Simulation summary

Formula & Symmetry & System & Theory & Remark & Result & experimental value \\
\hline
ordered SrSe₀.₈Te₀.₂ & I4/m & - & HSE & doubtful & m_e* 0.38 m0 & - \\
SOCl2 & P21/m & - & HSE06+D3(BJ) & - & bulk modulus B_0 7 GPa & - \\
Be2Si2PSb3 & C2 & - & r2SCAN+D4 & - & m_e* 0.38 m0 & - \\
HfTiMoAg & P4mm & - & r²SCAN & - & wavenumber of the lowest-lying optical phonon at the Brillouin zone centre (negative if imaginary) 92.49 cm^-1 & - \\
Ti₂NbMoSi₄ & Pmm2 & - & HSE & doubtful: it includes the strain energy of another functional's geometry & formation energy -0.39 eV/atom & - \\
TiSi2 & P6422 & - & r²SCAN & - & calculated VBM–CBM gap 0.00 eV & TiSi2 (ε): band gap 0 eV (metallic, no gap) \\
Mg₂Al₂Se₅ & P-3m1 & - & HSE06+D3 & - & calculated direct band gap 2.210 eV & - \\
IrO2 & P42/mnm & - & HSE & - & D(E) averaged from about 0.2 eV below to about 0.2 eV above E_F 0.375 states/eV per atom & - \\
HgSe & Pnma & -2.25% biaxial strain in the (100) plane, other dimensions held & PET-OMAD-S+D3(BJ) (machine-learned potential) & doubtful: it relaxed to a cell whose proportions differ from the given one's by over 8%; without LO-TO splitting & maximum zone-center phonon frequency (no LO-TO splitting) 204 cm^-1 & unstrained HgSe (F-43m): highest zone-centre phonon 133 cm⁻¹ (90 K, Raman scattering) \\
BaLa2Au & P4mm & - & HSE & - & formation energy -0.31 eV/atom & - \\
Rh₇Al & Fm-3m & - & PBEsol+DMFT & - & calculated VBM–CBM gap 0.00 eV & - \\
Mo₃Si₄Ge₂ & C2 & - & PBEsol+DMFT & - & maximum long-time d-shell magnetic moment in the paramagnetic phase 0.066 Bohr magnetons; maximum instantaneous local moment of a d shell 1.693 Bohr magnetons & - \\
K₂AuBr₄ & P4/mmm & - & HSEsol & - & atomic volume 33.3 Å³ per atom & - \\
Ba₂CaSe₃ & P-3m1 & - & r²SCAN & - & m_e* 0.42 m0 & - \\
NaCdTeI & R3m & - & SCAN & doubtful: it includes the strain energy of another functional's geometry & formation energy -0.89 eV/atom & - \\
Na₂SnSTe₂ & P3m1 & - & HSE & - & calculated VBM–CBM gap 0.00 eV & - \\
TiTa2SiC4 & P3m1 & - & r²SCAN & - & formation energy -0.19 eV/atom & - \\
Ta₃TiRh₂ & P4mm & - & r²SCAN & - & atomic volume 16.3 Å³ per atom & - \\
Hf₃S₄Se₂ & Cm & - & DFT-LDA & doubtful & m_e* 0.44 m0 & - \\
KNaTl₂I₄ & P2/m & -1.5% uniaxial strain parallel to [100] & DFT-LDA & - & calculated direct band gap 2.490 eV & - \\
Sc₂TiSiC & P4/mmm & - & HSE & - & atomic volume 15.9 Å³ per atom & - \\
PdPt₇Ge₂ & Cm & - & SevenNet-0 (machine-learned potential) & - & atomic volume 16.6 Å³ per atom & - \\
TaTiCrRu & P4mm & - & AM05+SOC & - & D(E) averaged from about 0.2 eV below to about 0.2 eV above E_F 0.766 states/eV per atom; largest on-site spin moment 0.307 Bohr magnetons; maximum absolute m_orb over all atomic sites 0.007 Bohr magnetons & - \\
zinc-blende aluminium nitride & - & +1.5% isotropic strain within the (001) plane & r²SCAN & - & wavenumber of the lowest-lying optical phonon at the Brillouin zone centre (negative if imaginary) 645.9 cm^-1; direction-averaged lattice contribution to the thermal conductivity at room temperature 288.6 W/mK; κ_L (⊥ c, 300 K) 290.5 W/mK; lattice thermal conductivity κ_L along c at room temperature 284.9 W/mK; direction-averaged lattice contribution to the thermal conductivity at room temperature with every element isotopically pure 289.1 W/mK & unstrained AlN (2H, P63mc): thermal conductivity 2.85 W/(cm K); unstrained AlN (P63mc): thermal conductivity 260 W/(m K) (substrate ceramic); unstrained AlN (wurtzite, P63mc): thermal conductivity 260 W/(m K) \\